When CsPbI3 (Cmcm) is calculated with HSE06, the formation energy from the elements is -1.2 eV atom⁻¹. Experiment gives CsPbI3 (Pnma) a formation enthalpy of -1.117 eV/atom (solution calorimetry in DMSO).

When Lu5ScIn2O (I4mm) is calculated with PBEsol, the formation energy from the elements is -0.9 eV atom⁻¹.

We ran r2SCAN on SnRbCl2I (P2_1/m, no. 11) and found that its formation energy from the elements is -1.5 eV atom⁻¹.

When SnTaSSe3 (Pm, no. 6) is calculated with HSE06+D3(BJ) (remark: doubtful: it includes the strain energy of another functional's geometry), the formation energy from the elements is -0.7 eV atom⁻¹.

We ran rVV10 on MnPSe4 (C2/m, no. 12) and found that its formation energy from the elements is -0.2 eV atom⁻¹.

When Y3CBi (P6_3/mmc, no. 194) is calculated with SevenNet-l3i5 (machine-learned potential), the formation energy from the elements is -0.6 eV atom⁻¹.

When Sn2Ni2Cu3Ag (R-3m, no. 166) is calculated with LDA (remark: doubtful: it includes the strain energy of another functional's geometry), the formation energy from the elements is 0.0 eV atom⁻¹.

When TaKO3 (R-3, no. 148) is calculated with rev-vdW-DF2 (remark: doubtful: it includes the strain energy of another functional's geometry), the formation energy from the elements is -2.8 eV atom⁻¹. When TaKO3 (perovskite, Pm-3m) is measured, the formation enthalpy is -1408 kJ/mol (powder, calorimetry).

We ran LDA on SnGe4 (I4_1/a, no. 88) (remark: doubtful: it includes the strain energy of another functional's geometry) and found that its formation energy from the elements is 0.0 eV atom⁻¹.

When PbAl2ZrO6 (P-3m1) is calculated with r2SCAN+rVV10, the formation energy from the elements is -2.8 eV atom⁻¹.

When Ga2AsSb (I-42d, no. 122) is calculated with HSE06, the formation energy from the elements is -0.3 eV atom⁻¹.

We ran LDA on Cd2ZnMg3S4Se2 (P1, no. 1) (remark: doubtful: it includes the strain energy of another functional's geometry) and found that its formation energy from the elements is -1.0 eV atom⁻¹.

When VTaSnS6 (Cm, no. 8) is calculated with rev-vdW-DF2, the formation energy from the elements is -0.9 eV atom⁻¹.

When Pb6Sn6S8TeSe3 (Cm) is calculated with PBEsol, the formation energy from the elements is -0.5 eV atom⁻¹.

We ran r2SCAN+D3(BJ) on SnGe6Si (I-4) and found that its formation energy from the elements is 0.0 eV atom⁻¹.

We ran r2SCAN on Al2Cu2Pt (P3m1, no. 156) and found that its formation energy from the elements is -0.5 eV atom⁻¹.

We ran PBEsol on SnTiCd2Cu4Se4Te4 (Amm2, no. 38) and found that its formation energy from the elements is -0.3 eV atom⁻¹.

When ZrHf7C2N2 (C2, no. 5) is calculated with vdW-DF-cx (remark: doubtful: it includes the strain energy of another functional's geometry), the formation energy from the elements is -1.1 eV atom⁻¹.

We ran MACE-MPA-0 (machine-learned potential) on Ni5Ir (C2/m, no. 12) and found that its formation energy from the elements is 0.0 eV atom⁻¹.

When Mg4Sc3Ag (P4/mmm) is calculated with r2SCAN, the formation energy from the elements is -0.1 eV atom⁻¹.

When Cd2Cu4SiGeSe4Te4 (P1, no. 1) is calculated with HSE06, the formation energy from the elements is -0.4 eV atom⁻¹.

We ran PBEsol on Al2PAs (Pca2_1, no. 29) and found that its formation energy from the elements is -0.4 eV atom⁻¹.

When Al5Cu2NiRu6 (P4mm, no. 99) is calculated with r2SCAN, the formation energy from the elements is -0.4 eV atom⁻¹.

When RuPt5Pd4 (P4/mmm) is calculated with HSE06 (remark: doubtful: it includes the strain energy of another functional's geometry), the formation energy from the elements is 0.0 eV atom⁻¹.

We ran HSE06 on CrLaAs2 (R-3m, no. 166) (remark: doubtful: it includes the strain energy of another functional's geometry) and found that its formation energy from the elements is -1.0 eV atom⁻¹.

We ran HSE06 on CaSrBa2 (F-43m, no. 216) (remark: doubtful: it includes the strain energy of another functional's geometry) and found that its formation energy from the elements is 0.0 eV atom⁻¹.

When a 2D form of Sn2HfS2Se4 (C2/m, no. 12) (number of layers: 1) is calculated with rVV10, the formation energy from the elements is -0.6 eV atom⁻¹.

When W3Mo2 (Fmmm) is calculated with r2SCAN+rVV10 (remark: doubtful: it includes the strain energy of another functional's geometry), the formation energy from the elements is 0.0 eV atom⁻¹.

When Ga3AlSe2S2Te2 (P1, no. 1) is calculated with HSE06, the formation energy from the elements is -0.7 eV atom⁻¹.

When Sn2Pt3SeS9 (Cm, no. 8) is calculated with rev-vdW-DF2, the formation energy from the elements is -0.5 eV atom⁻¹.

We ran r2SCAN on GaInK2Te4 (I-4, no. 82) and found that its formation energy from the elements is -0.8 eV atom⁻¹.

When AuCu3Ba4As4 (Imm2, no. 44) is calculated with MACE-MPA-0 (machine-learned potential), the formation energy from the elements is -0.8 eV atom⁻¹.